Calculated properties

When Al$_{3}$Ga$_{3}$P$_{2}$Sb$_{4}$ [P3m1] is calculated with N12, the min. optical phonon freq. at Γ (imag. as negative) is 28.83 cm-1.
When h-MgO is calculated with MACE-MPA-0 (machine-learned potential), the V/N is 11.2 Å³/atom. Experimentally, MgO (Fm-3m) has a volume of 9.34 Å³/atom (296 K, diffraction).
We ran LDA on Cu$_{2}$Ga$_{2}$S$_{3}$Se [R3m] and found that its calculated band gap is 0.00 eV. When CuGaS1.5Se0.5 (alloy, I-42d) is measured, the optical gap is 2.14 eV (absorption).
We ran PBEsol on H$_{2}$I$_{2}$K$_{4}$SSe [Pm] and found that its electron effective mass m* is 0.34 m0.